DFT results

| formula | space group | case | method | volume [Å³/atom] | expt. |
|---|---|---|---|---|---|
| BaTiTe2H2 | Pmm2 | +0.75% biaxial strain in the (100) plane | DFT (PBE) | 20.6 | - |
| MgMnSi2O6 | C2/c | - | PBE+U | 11.8 | - |
| Ga3 In1 Se3 Te1 | P3m1, #156 | +3% equibiaxial strain in (0001) | PBE+D3(BJ) | 27.9 | - |
| C1 N4 Ti4 V1 | Immm, #71 | - | PET-OMAD-S (machine-learned potential) | 9.2 | - |
| Cr2 Ge1 O5 | Cmc2₁, #36 | - | PBE+U | 12.6 | - |
| calcite-type aluminium orthoborate | - | - | WC | 8.0 | volume 7.91 Å³/atom (diffraction) |
| Li2 Pt1 | P6/mmm, #191 | - | WC | 13.4 | volume 13.52 Å³/atom (diffraction) |
| Ag2Cu3 | R-3m | - | r2SCAN meta-GGA | 14.0 | - |
| Ge1 O8 Ti3 | Cmmm, #65 | - | rigid-ion Morse (force field) | 10.2 | - |
| RbKMnAs2 | Cmcm | - | DFT (PBE) | 30.7 | - |
| Ba1 Mn2 O6 Sr1 | P6₃/mmc, #194 | - | PBE+U | 12.7 | - |
| InGa2BN4 | Cm | - | DFT (PBEsol) | 10.8 | - |
| Ni3Sn2Bi2 | Cm | at 3 GPa | DFT (PBEsol) | 18.4 | - |
| Ga1 Mg1 O4 Sc1 | R3m, #160 | +1.5% [0001] uniaxial strain | PET-OMat-S (machine-learned potential) | 11.7 | - |
| Cu2 In1 O4 Sc1 | P3̄m1, #164 | +3% equibiaxial strain in (0001) | r2SCAN meta-GGA | 13.9 | - |
| Nb1 O6 Pb2 Sc1 | Pmm2, #25 | - | DFT-LDA | 13.2 | - |